Simulation summary

Cr2FeCoO6 (R3), -1% biaxial strain in the (11-20) plane by DFT-PBEsol -> lattice constant c 13.32 Å, density 5.668 g/cm³, mean distance to the nearest neighbour 1.910 Å, shortest distance from Co to its first shell of neighbours 1.925 Å, longest distance from Co to its first shell of neighbours 1.980 Å, strain normal to the (11-20) plane 0.935 %
GaAuLi2 (F-43m) by DFT-PBEsol -> lattice constant a 6.138 Å, density 8.060 g/cm³, mean distance to the nearest neighbour 2.658 Å; vs measured: a = 6.188 Å (diffraction)
PtNiGe2 (Pmc21) by SevenNet-l3i5 (machine-learned potential) -> formation energy -0.41 eV per atom
wurtzite InP (P63mc) by MS2 -> calculated band gap 1.05 eV; vs measured: InP (P63mc): band gap = 1.42 eV (nanostructure, 300 K, photoluminescence)
Mo2SSe3 (P3m1) by PBE+D3(BJ) -> calculated band gap 0.48 eV
Al4PAs3 (Pmm2), under biaxial strain of +2.25% in the (001) plane, other dimensions fixed by RPBE -> calculated smallest direct gap 1.529 eV
SnGeO2, sheet by DFT-PBEsol -> mean in-plane Young's modulus of the sheet 13.93 N/m
Zn3SSe2 (Imm2) by DFT (LDA) -> hole mass (harmonic mean over directions) 0.247 m_e
SnGeSi2O8 (C2), ε_biax = -1.5% in the (001) plane by DFT-PBE -> lattice constant a 7.182 Å, lattice constant b 7.164 Å, lattice constant c 7.395 Å, density 3.277 g/cm³, mean distance to the nearest neighbour 1.674 Å, shortest distance from O to its first shell of neighbours 1.635 Å
ZnLaPO (P4/nmm), ε_biax = -1% in the (100) plane by DFT-r2SCAN -> hole mass (harmonic mean over directions) 0.429 m_e, energy relative to the unstrained cell 2.096 meV/atom, mean in-plane stress, positive in tension -1.794 GPa
SnSiO4 (F-43m) by DFT-PBE -> formation energy -1.81 eV per atom
InN (F-43m), uniaxial [110] strain of +1.5% by PET-OMat-S (machine-learned potential) (remark: without LO-TO splitting) -> highest zone-center phonon 433 cm⁻¹; vs measured: InN (F-43m): highest zone-centre phonon = 457 cm⁻¹ (film, Raman scattering)
Co7GeSi (P3m1), at p = 9 GPa by WC -> calculated band gap 0.00 eV
Ni2CoPd (P-6m2) by SevenNet-0 (machine-learned potential) -> lowest optical phonon at the zone centre (negative if imaginary) 62.21 cm⁻¹
PbSrTa2O6 (P4/mmm), +1.5% biaxial strain in the (110) plane by DFT-PBEsol -> density of states within about 0.2 eV of the Fermi level 0.363 states/eV per atom, energy relative to the unstrained cell 4.564 meV/atom, mean in-plane stress, positive in tension 3.587 GPa
Rb2Te (P63/mmc), at p = 4.5 GPa by SCAN -> calculated smallest direct gap 2.725 eV
Ge4S2SeTe (Pm), +2% biaxial strain in the (001) plane, other dimensions held by rev-vdW-DF2 -> mean distance to the nearest neighbour 2.532 Å, shortest distance from Te to its first shell of neighbours 2.805 Å, longest distance from Te to its first shell of neighbours 3.376 Å
vacancy-ordered double perovskite Cs2SnBr6 (Fm-3m) by DFT (LDA) -> shear modulus (Hill average) 10.27 GPa, Young's modulus (Hill average) 26.49 GPa, elastic constant C11 29.80 GPa, elastic constant C12 16.64 GPa, elastic constant C44 13.84 GPa
α-quartz SiO2, ε_biax = -2% in the (0001) plane by PBE0@PBE -> calculated smallest direct gap 8.691 eV; vs measured: unstrained SiO2 (P42/mnm): optical gap = 8.75 eV (single crystal, 290 K, optical absorption threshold)
NbO2 (I4/mmm) by DFT-PBE (remark: doubtful: it includes the strain energy of another functional's geometry) -> formation energy -2.46 eV per atom; vs measured: NbO2 (I41/a): formation enthalpy = -799 kJ/mol (298 K)
WGeSi (I4mm) by SevenNet-l3i5 (machine-learned potential) -> shear modulus (Hill average) 94.17 GPa, Young's modulus (Hill average) 246.7 GPa, elastic constant C11 300.9 GPa, elastic constant C12 235.1 GPa, elastic constant C13 94.50 GPa, elastic constant C33 494.8 GPa
Ti2Si3C3Sn2 (R3m) by DFT (LDA) -> magnetic moment 0.05 μB per atom
Pb3La5Br (P63/mcm) by DFT-r2SCAN -> lowest optical phonon at the zone centre (negative if imaginary) 38.29 cm⁻¹
GaSc2YN4 (P4/mmm) by DFT-PBE -> electron effective mass 0.22 electron masses